* Fe3Sn in P63/mmc, -0.5% biaxial strain in the (10-10) plane: PBEsol c-axis lattice parameter 4.232 Å, volumetric mass density 9.057 g cm⁻³, mean nearest-neighbour distance 2.494 Å, minimum first-shell distance around Fe 2.434 Å, longest center-to-vertex distance in the Fe coordination polyhedron 2.924 Å, ε<sub>⊥</sub> (normal to the (10-10) plane) 0.511 % [lab value: unstrained Fe3Sn (P63/mmc): a = 5.463, c = 4.355 Å (powder X-ray diffraction)]
* Hg<sub>2</sub>GeTe<sub>4</sub> in I-4, (100)-plane biaxial strain: -1%: HSE06 c-axis lattice parameter 12.23 Å, volumetric mass density 7.048 g cm⁻³, mean nearest-neighbour distance 2.674 Å, minimum first-shell distance around Te 2.603 Å, longest center-to-vertex distance in the Te coordination polyhedron 2.863 Å, ε<sub>⊥</sub> (normal to the (100) plane) 0.980 %
* MoNi4 in I4/m, +1% biaxial strain in the (110) plane: r2SCAN c-axis lattice parameter 3.557 Å, volumetric mass density 9.592 g cm⁻³, mean nearest-neighbour distance 2.506 Å, minimum first-shell distance around Mo 2.518 Å, longest center-to-vertex distance in the Mo coordination polyhedron 2.552 Å, ε<sub>⊥</sub> (normal to the (110) plane) -1.054 % [lab value: unstrained MoNi4 (β, tetragonal, I4/m): a = 5.683, c = 3.592 Å]
* ordered TaW<sub>0.5</sub>Mo<sub>0.5</sub>Se<sub>4</sub> in P-6m2, uniaxial strain ∥ [11-20]: -0.8%: r²SCAN+D3(BJ) c-axis lattice parameter 25.94 Å, volumetric mass density 8.302 g cm⁻³, mean nearest-neighbour distance 2.556 Å, minimum first-shell distance around Ta 2.572 Å, longest center-to-vertex distance in the Ta coordination polyhedron 2.579 Å, mean transverse normal strain 0.153 %
* C<sub>28</sub>H<sub>16</sub>N<sub>2</sub> in C2/c: rVV10 (remark: doubtful) c-axis lattice parameter 7.124 Å [lab value: a = 11.053, b = 23.965, c = 7.263 Å (190 K, on the paper's own axes)]
* Sr2Rh4NiP3 in P-4m2, -1% biaxial strain in the (100) plane: PBEsol c-axis lattice parameter 9.539 Å, volumetric mass density 7.566 g cm⁻³, mean nearest-neighbour distance 2.491 Å, minimum first-shell distance around Rh 2.300 Å, longest center-to-vertex distance in the Rh coordination polyhedron 2.448 Å, ε<sub>⊥</sub> (normal to the (100) plane) 1.122 %
* ordered K<sub>0.5</sub>Na<sub>0.5</sub>TlCl<sub>4</sub> in I-4, uniaxial strain ∥ [100]: -3%: r2SCAN c-axis lattice parameter 15.13 Å, volumetric mass density 3.680 g cm⁻³, mean nearest-neighbour distance 2.553 Å, minimum first-shell distance around K 3.075 Å, longest center-to-vertex distance in the K coordination polyhedron 3.272 Å, mean transverse normal strain 1.172 %
* alpha-cristobalite germania in P4<sub>1</sub>2<sub>1</sub>2, (100)-plane biaxial strain: +1.6%: HSE06 c-axis lattice parameter 7.333 Å, volumetric mass density 3.601 g cm⁻³, mean nearest-neighbour distance 1.736 Å, minimum first-shell distance around Ge 1.735 Å, longest center-to-vertex distance in the Ge coordination polyhedron 1.739 Å, ε<sub>⊥</sub> (normal to the (100) plane) -0.261 % [lab value: unstrained GeO2 (phase not stated): density 4.25 g/cm³; unstrained GeO2 (α-cristobalite type, P41212): a = 4.99, c = 7.06 Å]
* CN2OTe2 in P212121: rev-vdW-DF2 (remark: doubtful) c-axis lattice parameter 10.85 Å
* Ag<sub>5</sub>PdAl<sub>9</sub> in R3, (10-10)-plane biaxial strain: +2.4%: r2SCAN c-axis lattice parameter 16.28 Å, volumetric mass density 5.546 g cm⁻³, mean nearest-neighbour distance 2.591 Å, minimum first-shell distance around Ag 2.591 Å, longest center-to-vertex distance in the Ag coordination polyhedron 3.268 Å, ε<sub>⊥</sub> (normal to the (10-10) plane) -2.135 %
* CaCuAsF in P4/nmm, -0.5% uniaxial strain along [100]: r2SCAN c-axis lattice parameter 9.103 Å, volumetric mass density 5.028 g cm⁻³, mean nearest-neighbour distance 2.380 Å, minimum first-shell distance around Ca 2.313 Å, longest center-to-vertex distance in the Ca coordination polyhedron 2.320 Å, mean transverse normal strain 0.185 %
* stannite-type Cu2HgSnTe4, +1.5% isotropic strain within the (100) plane: r2SCAN c-axis lattice parameter 12.55 Å, volumetric mass density 6.485 g cm⁻³, mean nearest-neighbour distance 2.653 Å, minimum first-shell distance around Cu 2.591 Å, longest center-to-vertex distance in the Cu coordination polyhedron 2.592 Å, ε<sub>⊥</sub> (normal to the (100) plane) -1.865 % [lab value: unstrained Cu2HgSnTe4 (tetragonal, I-42m): c = 12.28 Å, density 6.66 g/cm³ (directly measured density)]
* Sc<sub>2</sub>CoAl<sub>4</sub>Ge<sub>2</sub> in I4/mmm, (100)-plane biaxial strain: -3.6%: r2SCAN c-axis lattice parameter 18.09 Å, volumetric mass density 4.671 g cm⁻³, mean nearest-neighbour distance 2.478 Å, minimum first-shell distance around Ge 2.646 Å, longest center-to-vertex distance in the Ge coordination polyhedron 2.825 Å, ε<sub>⊥</sub> (normal to the (100) plane) 1.726 %
* Ba<sub>3</sub>Y<sub>4</sub>O<sub>9</sub> in R3, (10-10)-plane biaxial strain: +2%: PBEsol c-axis lattice parameter 25.79 Å, volumetric mass density 5.536 g cm⁻³, mean nearest-neighbour distance 2.309 Å, minimum first-shell distance around O 2.192 Å, longest center-to-vertex distance in the O coordination polyhedron 2.468 Å, ε<sub>⊥</sub> (normal to the (10-10) plane) -1.491 % [lab value: unstrained Ba3Y4O9 (R3): a = 6.11, c = 25.187 Å (293 K, X-ray and neutron powder diffraction)]
* vysotskite (PdS) in P42/m, +2.4% uniaxial strain along [100]: HSE06 c-axis lattice parameter 6.575 Å, volumetric mass density 6.637 g cm⁻³, mean nearest-neighbour distance 2.330 Å, minimum first-shell distance around Pd 2.312 Å, longest center-to-vertex distance in the Pd coordination polyhedron 2.368 Å, mean transverse normal strain -0.782 % [lab value: unstrained PdS (PdS type, tP16, P42/m): a = 6.429, c = 6.608 Å; unstrained PdS (tetragonal, P42/m): density 6.728 g/cm³ (single crystal)]
* CuSiP<sub>2</sub> in I-42d, uniaxial strain ∥ [100]: -3.6%: r2SCAN c-axis lattice parameter 10.28 Å, volumetric mass density 3.622 g cm⁻³, mean nearest-neighbour distance 2.253 Å, minimum first-shell distance around Si 2.252 Å, longest center-to-vertex distance in the Si coordination polyhedron 2.262 Å, mean transverse normal strain 1.605 %
* BaSr<sub>2</sub>Ti<sub>3</sub>O<sub>9</sub> in P4/mmm, (100)-plane biaxial strain: +0.5%: r2SCAN c-axis lattice parameter 11.88 Å, volumetric mass density 5.387 g cm⁻³, mean nearest-neighbour distance 2.128 Å, minimum first-shell distance around Sr 2.752 Å, longest center-to-vertex distance in the Sr coordination polyhedron 2.790 Å, ε<sub>⊥</sub> (normal to the (100) plane) -0.322 %
* CO<sub>2</sub> (carbon dioxide) in P4<sub>2</sub>/mnm, at 1 gigapascals: HSE06+D3 c-axis lattice parameter 4.690 Å, volumetric mass density 1.777 g cm⁻³, mean nearest-neighbour distance 1.161 Å, minimum first-shell distance around C 1.161 Å, longest center-to-vertex distance in the C coordination polyhedron 1.161 Å [lab value: CO2 (solid, Pa-3) at ambient pressure: density 1.568 g/cm³ (solid)]
* La<sub>2</sub>InTe in R-3m, ordered C2/m structure: PBEsol c-axis lattice parameter 21.67 Å, volumetric mass density 6.496 g cm⁻³, mean nearest-neighbour distance 3.211 Å
* CsNa2AsO4 in I-42m: HSE06 (remark: doubtful: two programs disagree under PBEsol) c-axis lattice parameter 7.859 Å
* Mg2GaAl3O8 in R3m, -1.2% biaxial strain in the (10-10) plane: HSE06 c-axis lattice parameter 13.98 Å, volumetric mass density 4.130 g cm⁻³, mean nearest-neighbour distance 1.877 Å, minimum first-shell distance around Mg 1.906 Å, longest center-to-vertex distance in the Mg coordination polyhedron 2.031 Å, ε<sub>⊥</sub> (normal to the (10-10) plane) 0.823 %
* CdInGaGeN4 in I-4, -2% uniaxial strain along [100]: HSE06 c-axis lattice parameter 9.086 Å, volumetric mass density 6.753 g cm⁻³, mean nearest-neighbour distance 1.956 Å, minimum first-shell distance around N 1.860 Å, longest center-to-vertex distance in the N coordination polyhedron 2.244 Å, mean transverse normal strain 0.792 %
* Pt<sub>4</sub>NiCu<sub>3</sub> in P4/mmm, uniaxial strain ∥ [100]: -1.5%: PBEsol c-axis lattice parameter 7.179 Å, volumetric mass density 16.27 g cm⁻³, mean nearest-neighbour distance 2.603 Å, minimum first-shell distance around Ni 2.595 Å, longest center-to-vertex distance in the Ni coordination polyhedron 2.706 Å, mean transverse normal strain 0.645 %
* D022 TaPd<sub>3</sub>, uniaxial strain ∥ [100]: +0.8%: r2SCAN c-axis lattice parameter 7.999 Å, volumetric mass density 13.59 g cm⁻³, mean nearest-neighbour distance 2.764 Å, minimum first-shell distance around Ta 2.764 Å, longest center-to-vertex distance in the Ta coordination polyhedron 2.808 Å, mean transverse normal strain -0.306 % [lab value: unstrained TaPd3 (D022, I4/mmm): a = 3.88, c = 7.978 Å]
* ZnS (zinc sulphide) in P3m1, (10-10)-plane biaxial strain: -1%: r2SCAN c-axis lattice parameter 30.80 Å, volumetric mass density 4.189 g cm⁻³, mean nearest-neighbour distance 2.320 Å, minimum first-shell distance around S 2.318 Å, longest center-to-vertex distance in the S coordination polyhedron 2.332 Å, ε<sub>⊥</sub> (normal to the (10-10) plane) 0.802 % [lab value: unstrained ZnS (phase not stated): density 4.05 g/cm³]
* CdS (cadmium sulphide) in R3m, uniaxial strain ∥ [1-100]: +1.5%: HSE06 c-axis lattice parameter 50.73 Å, volumetric mass density 4.675 g cm⁻³, mean nearest-neighbour distance 2.552 Å, minimum first-shell distance around S 2.552 Å, longest center-to-vertex distance in the S coordination polyhedron 2.559 Å, mean transverse normal strain -0.525 % [lab value: unstrained CdS (greenockite, hexagonal, P63mc): density 4.82 g/cm³]
* AgAl<sub>4</sub> in R-3m, uniaxial strain ∥ [1-100]: -1.2%: r2SCAN c-axis lattice parameter 34.24 Å, volumetric mass density 4.450 g cm⁻³, mean nearest-neighbour distance 2.808 Å, minimum first-shell distance around Ag 2.813 Å, longest center-to-vertex distance in the Ag coordination polyhedron 2.878 Å, mean transverse normal strain 0.397 %
* La<sub>2</sub>Pd<sub>4</sub>Al<sub>3</sub>Si in P-4m2, (100)-plane biaxial strain: +0.8%: r2SCAN c-axis lattice parameter 10.16 Å, volumetric mass density 6.910 g cm⁻³, mean nearest-neighbour distance 2.672 Å, minimum first-shell distance around Pd 2.509 Å, longest center-to-vertex distance in the Pd coordination polyhedron 2.575 Å, ε<sub>⊥</sub> (normal to the (100) plane) -0.792 %
* Ca<sub>2</sub>NiAu<sub>3</sub>Ga<sub>4</sub> in P-4m2, (100)-plane biaxial strain: +1.2%: r2SCAN c-axis lattice parameter 10.97 Å, volumetric mass density 8.609 g cm⁻³, mean nearest-neighbour distance 2.678 Å, minimum first-shell distance around Ga 2.485 Å, longest center-to-vertex distance in the Ga coordination polyhedron 2.643 Å, ε<sub>⊥</sub> (normal to the (100) plane) -1.329 %
* AuMnZrS<sub>4</sub> in Imma: r2SCAN (remark: doubtful: two programs disagree under PBEsol) c-axis lattice parameter 10.20 Å, mean bond length between the Au site and its 4 nearest neighbours 2.471 Å
* ordered HgS<sub>0.25</sub>Se<sub>0.25</sub>Te<sub>0.5</sub> in I-4, (100)-plane biaxial strain: +2.4%: r2SCAN c-axis lattice parameter 12.92 Å, volumetric mass density 7.611 g cm⁻³, mean nearest-neighbour distance 2.677 Å, minimum first-shell distance around Hg 2.603 Å, longest center-to-vertex distance in the Hg coordination polyhedron 2.855 Å, ε<sub>⊥</sub> (normal to the (100) plane) -3.568 %
* HfV<sub>2</sub>C<sub>2</sub> in R-3m, uniaxial strain ∥ [11-20]: -3%: r2SCAN c-axis lattice parameter 21.70 Å, volumetric mass density 8.887 g cm⁻³, mean nearest-neighbour distance 2.065 Å, minimum first-shell distance around V 2.014 Å, longest center-to-vertex distance in the V coordination polyhedron 2.048 Å, mean transverse normal strain 0.620 %